Within DFT (PBEsol), SnTi2CdO6 (R3) is found to have a mean atomic volume of 12.3 A^3/atom.
Within DFT (PBEsol), Ti2ZrBa3O9 (Pmm2) is found to have a mean atomic volume of 13.4 A^3/atom.
SrMoO3 (strontium molybdate(IV)) (Pm-3m) (at 20 GPa) was studied in r2SCAN meta-GGA, where its mean atomic volume equals 11.5 A^3/atom.
Within MACE-MPA-0 (machine-learned potential), Ni2Pt2SiGe3 (Pm) (+0.5% uniaxial strain along [001]) is found to have a mean atomic volume of 15.0 A^3/atom.
B2 ZrCu was studied in PET-MAD-S 1.6 (machine-learned potential), where its mean atomic volume equals 17.2 A^3/atom.
SnPbTe2 (P4/mmm) (+1.6% uniaxial strain along [001]) was studied in DFT (PBEsol), where its mean atomic volume equals 32.8 A^3/atom.
GaVO4 (gallium vanadate) (Cmmm) (at 15 GPa) was studied in DFT (PBE), where its mean atomic volume equals 9.5 A^3/atom.
PtTiTe4 (P2/m) was studied in PBE+D3(BJ), where its mean atomic volume equals 25.5 A^3/atom.
In2NiCo (P4/mmm) was studied in DFT-LDA, where its mean atomic volume equals 14.3 A^3/atom.
MnP-type CrP (Pnma) was studied in DFT (PBE), where its mean atomic volume equals 12.1 A^3/atom. In experiments on it, the volume is 12.47 Å³/atom (diffraction).
NbVO4 (I-4m2) (no spin) was studied in r2SCAN meta-GGA, where its mean atomic volume equals 11.3 A^3/atom.
SnPtSe4 (P2/m) was studied in r2SCAN+D3(BJ), where its mean atomic volume equals 23.6 A^3/atom.
PtSSe (P1) was studied in PBE+D3(BJ), where its mean atomic volume equals 18.5 A^3/atom.
Sn3Mo2S10 (C2/m) (+1.2% uniaxial strain along [010]) was studied in rev-vdW-DF2, where its mean atomic volume equals 21.2 A^3/atom.
Within MACE-MPA-0 (machine-learned potential), MgGeO3 (magnesium metagermanate) (R32) (+0.8% biaxial strain in the (11-20) plane) is found to have a mean atomic volume of 10.1 A^3/atom. In the lab, unstrained MgGeO3 (C2/c) shows a volume of 10.88 Å³/atom (293 K, diffraction).
Sb2AlP2As (P3m1) was studied in DFT (PBE), where its mean atomic volume equals 31.3 A^3/atom.
Ga3P2Sb (I-4m2) was studied in DFT (PBEsol), where its mean atomic volume equals 22.7 A^3/atom.
Within PET-OMat-S (machine-learned potential), ZrTiPb2 (Pmma) (+1% uniaxial strain along [100]) is found to have a mean atomic volume of 23.0 A^3/atom.
AlSc5In2N8 (P3m1) was studied in DFT (PBE), where its mean atomic volume equals 14.4 A^3/atom.
Within DFT (PBE), InAs (indium arsenide) is found to have a mean atomic volume of 29.6 A^3/atom. Experiment gives it a volume of 27.79 Å³/atom (diffraction).
NiSi2 (nickel disilicide) (Fm-3m) was studied in DFT (PBE), where its mean atomic volume equals 13.4 A^3/atom. Experiment gives it a volume of 13.17 Å³/atom (diffraction).
CdCu (P4mm) was studied in vdW-DF2, where its mean atomic volume equals 18.2 A^3/atom.
Pb2STe (Pmm2) was studied in DFT (PBEsol), where its mean atomic volume equals 30.5 A^3/atom.
Within PET-OMat-S+D3(BJ) (machine-learned potential), Al5Ga2As7 (C2) (-3% biaxial strain in the (100) plane) is found to have a mean atomic volume of 22.0 A^3/atom.
Within DFT (PBEsol), NbScBa2O6 (Pmm2) is found to have a mean atomic volume of 13.9 A^3/atom.
Within DFT (PBE), RhSi (rhodium silicide) (P21/c) (-1.2% uniaxial strain along [001]) is found to have a mean atomic volume of 13.5 A^3/atom. Experimentally, unstrained RhSi (P21/c) has a volume of 13.04 Å³/atom (diffraction).
AlCl3 (aluminum chloride) (C2/m) was studied in PBE+D3(BJ), where its mean atomic volume equals 22.5 A^3/atom. Experimentally, it has a volume of 22.09 Å³/atom (diffraction).
Within optB88-vdW, TaAlSe4 (P-6m2) (at 1 GPa) is found to have a mean atomic volume of 21.9 A^3/atom.
TiCo6SiGe5 (P6mm) (at 10 GPa) was studied in DFT-LDA, where its mean atomic volume equals 11.5 A^3/atom.
Within SevenNet-l3i5 (machine-learned potential), L12 InPt3 (Pm-3m) is found to have a mean atomic volume of 16.7 A^3/atom. As measured, InPt3 (Pm-3m) has a volume of 15.86 Å³/atom (diffraction).
ZrTiO4 (zirconium titanate) (Cmmm) (+1% biaxial strain in the (001) plane) was studied in DFT (PBE), where its mean atomic volume equals 12.0 A^3/atom.
Within PET-OMat-S (machine-learned potential), Ge3Si3N8 (Pm) (-0.5% uniaxial strain along [100]) is found to have a mean atomic volume of 11.6 A^3/atom.